Computed values

Task: estimate the r2SCAN meta-GGA result for Ce2GdTh5 (I4mm).
Answer: formation energy 0.05 eV/atom

Q: What does DFT (PBE) give for Ag2 Se1 (I4<sub>1</sub>32)?
A: The formation energy is 0.12 eV/atom.
As measured, Ag2 Se1 (P212121) has a formation enthalpy of -42.72 kJ/mol (powder, 298.15 K, EMF of solid-state galvanic cells).